{"formula": "tetragonal Sn8AuAgIr2", "sg": "I4/mmm, no. 139", "case": "+4.5% shear strain between [001] and [100]", "xc": "DFT (PBEsol)", "remark": "without LO-TO splitting", "highest Γ-point phonon frequency [cm-1]": 169}
{"formula": "trigonal Zr2SSeTe2", "sg": "P3m1, no. 156", "xc": "DFT (LDA)", "remark": "without LO-TO splitting", "highest Γ-point phonon frequency [cm-1]": 294}
{"formula": "Nb4CN3", "sg": "Pm", "xc": "DFT (PBEsol)", "remark": "without LO-TO splitting", "highest Γ-point phonon frequency [cm-1]": 749}
{"formula": "trigonal La3SeS2", "sg": "P-3m1, no. 164", "xc": "PET-OMAD-S (machine-learned potential)", "remark": "without LO-TO splitting", "highest Γ-point phonon frequency [cm-1]": 238}
{"formula": "rhombohedral Pb4SSe3", "sg": "R-3m, no. 166", "xc": "DFT (r2SCAN)", "remark": "without LO-TO splitting", "highest Γ-point phonon frequency [cm-1]": 206}
{"formula": "trigonal SnVS3Te", "sg": "P3m1, no. 156", "xc": "rVV10", "remark": "doubtful: it relaxed to a cell whose proportions differ from the given one's by over 8%; without LO-TO splitting", "highest Γ-point phonon frequency [cm-1]": 328}
{"formula": "tetragonal Ga2TiMg", "sg": "P4/mmm, no. 123", "xc": "DFT (PBEsol)", "remark": "without LO-TO splitting", "highest Γ-point phonon frequency [cm-1]": 325}
{"formula": "Sn2F3Br", "sg": "Cmcm", "case": "on the lattice of Sn2F3I", "xc": "DFT (r2SCAN)", "remark": "without LO-TO splitting", "highest Γ-point phonon frequency [cm-1]": 411}
{"formula": "tetragonal RuCrZrTa", "sg": "P4mm, no. 99", "xc": "MACE-MPA-0 (machine-learned potential)", "remark": "without LO-TO splitting", "highest Γ-point phonon frequency [cm-1]": 225}
{"formula": "KGaO2", "sg": "Pna21", "xc": "hybrid DFT (HSE06)", "remark": "without LO-TO splitting", "highest Γ-point phonon frequency [cm-1]": 798}
{"formula": "tetragonal ZnCoV4", "sg": "P4/mmm, no. 123", "xc": "PET-OMat-S (machine-learned potential)", "remark": "without LO-TO splitting", "highest Γ-point phonon frequency [cm-1]": 272}
{"formula": "HfZnAl2", "sg": "I4/mmm", "xc": "SevenNet-l3i5 (machine-learned potential)", "remark": "without LO-TO splitting", "highest Γ-point phonon frequency [cm-1]": 278}
{"formula": "SiC", "sg": "P3m1", "case": "+3% biaxial strain in the (11-20) plane", "xc": "hybrid DFT (HSE06)", "remark": "without LO-TO splitting", "highest Γ-point phonon frequency [cm-1]": 895, "experiment": "unstrained SiC (3-layer polytype, F-43m): highest zone-centre phonon 795 cm⁻¹ (Raman)"}
{"formula": "rhombohedral YRbSTe", "sg": "R3m, no. 160", "xc": "DFT (PBEsol)", "remark": "without LO-TO splitting", "highest Γ-point phonon frequency [cm-1]": 234}
{"formula": "hexagonal BiHBr2", "sg": "P6_3/mmc, no. 194", "case": "on the lattice of YHBr2", "xc": "rVV10", "remark": "without LO-TO splitting", "highest Γ-point phonon frequency [cm-1]": 750}
{"formula": "cubic PdSrF6", "sg": "Fm-3m, no. 225", "case": "+3% biaxial strain in the (001) plane", "xc": "DFT (PBEsol)", "remark": "without LO-TO splitting", "highest Γ-point phonon frequency [cm-1]": 596}
{"formula": "tetragonal WCd2MgN4", "sg": "I-42m, no. 121", "xc": "DFT (PBEsol)", "remark": "without LO-TO splitting", "highest Γ-point phonon frequency [cm-1]": 874}
{"formula": "Sc2ZrPdPt2", "sg": "C2/c", "case": "+2% biaxial strain in the (001) plane, other dimensions held", "xc": "DFT (PBEsol)", "remark": "without LO-TO splitting", "highest Γ-point phonon frequency [cm-1]": 223}
{"formula": "rhombohedral InPd3Sr2", "sg": "R-3m, no. 166", "case": "on the lattice of Ca2Pd3In", "xc": "HSEsol", "remark": "without LO-TO splitting", "highest Γ-point phonon frequency [cm-1]": 249}
{"formula": "KAgO2", "sg": "C2/c", "xc": "DFT (r2SCAN)", "remark": "without LO-TO splitting", "highest Γ-point phonon frequency [cm-1]": 596}
{"formula": "monoclinic TaLaCa2O6", "sg": "C2/m, no. 12", "xc": "MACE-MPA-0 (machine-learned potential)", "remark": "without LO-TO splitting", "highest Γ-point phonon frequency [cm-1]": 733}
{"formula": "NaLiZnPbSe4", "sg": "Pc", "xc": "PET-OMat-S (machine-learned potential)", "remark": "without LO-TO splitting", "highest Γ-point phonon frequency [cm-1]": 311}
{"formula": "ScAgS2", "sg": "P-421m", "xc": "DFT (r2SCAN)", "remark": "without LO-TO splitting", "highest Γ-point phonon frequency [cm-1]": 312}
{"formula": "rhombohedral Ca2Sr6N4Se", "sg": "R3m, no. 160", "case": "+1.6% biaxial strain in the (0001) plane", "xc": "PET-MAD-S 1.6 (machine-learned potential)", "remark": "without LO-TO splitting", "highest Γ-point phonon frequency [cm-1]": 415}